Calculated properties

Q: What does DFT (r2SCAN) give for β-chromium phosphate (+3% (001) biaxial strain) (remark: not the ground state)?
A: The direction-averaged hole mass mh (harmonic mean) is 2.132 m0, the maximum local spin moment is 2.868 μB and the average in-plane normal stress (+ tensile, − compressive) is 9.242 GPa.
As measured, unstrained CrPO4 (Cmcm) has an ordered moment of 2.55 μB (for Cr, 5 K, powder neutron diffraction).